{"compound": "rhombohedral lanthanum iron oxide", "system": "at 4 GPa", "method": "GGA-PBEsol", "a [Å]": 5.514, "lattice parameter c [Å]": 13.15, "crystal density [g cm⁻³]": 6.982, "⟨dNN⟩ [Å]": 2.051, "minimum first-shell distance around La [Å]": 2.370, "longest La–X distance (X = first-shell neighbor) [Å]": 2.370, "experiment": "LaFeO3 (orthorhombic, Pnma) at ambient pressure: density 6.63 g/cm³"}
{"compound": "rock-salt scandium monoarsenide", "space_group": "Fm-3m, No. 225", "system": "+1% biaxial strain in the (001) plane", "method": "PET-OMat-S (machine-learned potential)", "lowest optical phonon frequency at Γ (imaginary shown as negative) [1/cm]": 203.1}
{"compound": "LaRbS2", "space_group": "R-3m, No. 166", "method": "HSE06@PBE", "theoretical Eg (direct) [eV]": 3.846}
{"compound": "NiAs-type aluminium arsenide", "method": "GFN1-xTB (tight binding)", "remark": "doubtful: it relaxed to a cell whose proportions differ from the given one's by over 8%", "volume per atom [A^3/atom]": 16.7, "experiment": "AlAs (F-43m): volume 22.67 Å³/atom (diffraction)"}
{"compound": "CuPtCoMn", "space_group": "Pmmm, No. 47", "method": "MACE-MPA-0 (machine-learned potential)", "formation enthalpy [eV atom⁻¹]": -0.12}
{"compound": "InVNAs", "space_group": "P3m1", "method": "DFT-LDA", "remark": "doubtful", "mean Fermi velocity ⟨vF⟩ [10⁵ m/s]": 3.392}
{"compound": "MnTe (manganese monotelluride)", "space_group": "P63/mmc, No. 194", "method": "RPBE", "maximum spin magnetic moment on a single atom [μB]": 3.835, "experiment": "ordered moment 4.62 μB (for Mn, at 2 K, by neutron diffraction, on a single crystal)"}
{"compound": "FeMg3Si2O8", "space_group": "Pmc21, No. 26", "system": "+2% biaxial strain in the (001) plane, other dimensions held", "method": "r²SCAN", "magnetic moment per atom [μB per atom]": 0.29}